Calculated properties

Formula	Symmetry	Case	measured	Method	Remark	Result
VNBr	-	2D sheet	-	RPBE	-	maximum local spin moment 1.369 μ_B
ZrSiO4	P2_1, monoclinic	keeping the ZrTiO4 lattice	-	PW91	-	me* 1.45 m_e
AuInO	Cmme, orthorhombic	-	-	GGA-PBEsol	-	mean atomic volume 19.4 Å3/atom
TiZrBa2O6	P4/mmm, tetragonal	-	-	rigid-ion Morse (force field)	-	modulus of rigidity (Hill average) 95.99 GPa; isotropic Young's modulus in the Voigt–Reuss–Hill (VRH) scheme 242.5 GPa; elastic modulus C11 310.6 GPa; elastic modulus C12 96.77 GPa; elastic modulus C13 104.0 GPa; elastic modulus C33 305.4 GPa
WNbCo2O8	C2/m, monoclinic	-	-	PBE+U	-	net magnetization 0.01 Bohr magnetons per atom
beta-VLi3O4	-	-	highest zone-centre phonon = 884 cm⁻¹ (powder, infrared absorption)	GGA-PBEsol	without LO-TO splitting	top zone-centre optical mode 844 cm⁻¹
CuTa	R-3m, rhombohedral	-	-	revPBE	-	calculated band gap 0.00 eV
Mg3TeO6	R-3, rhombohedral	-	-	CHGNet 0.3.0 (machine-learned potential)	-	mean atomic volume 11.4 Å3/atom
SiTeI2	C2/m, monoclinic	-	-	r²SCAN	doubtful: it includes the strain energy of another functional's geometry	formation energy per atom 0.00 eV atom⁻¹
Zn3Mg2S4Se	R3m, rhombohedral	keeping the Cd2Zn3S4Se lattice	-	r²SCAN	without LO-TO splitting	top zone-centre optical mode 385 cm⁻¹
PbSi3CGe3	R3m, rhombohedral	-	-	r²SCAN	-	formation energy per atom 0.38 eV atom⁻¹
Pb3Pd5	Pbam, orthorhombic	-	-	PW91	-	D(E) averaged from about 0.4 eV below to about 0.4 eV above EF 0.464 states/eV per atom
β-MoSi2	-	-	MoSi2 (I4/mmm): formation enthalpy = -134 kJ/mol (298 K)	DFT-LDA	doubtful: it includes the strain energy of another functional's geometry	formation energy per atom -0.55 eV atom⁻¹
AgHF2	R-3m	on the lattice of NaHF2	-	GGA-PBEsol	without LO-TO splitting	top zone-centre optical mode 1941 cm⁻¹
Cu3ZnSSe3	Pm	-	-	PET-OMat-S (machine-learned potential)	-	B0 67 GPa
Mn2LiNaO4	Imma, orthorhombic	-	-	r²SCAN	-	maximum local spin moment 4.120 μ_B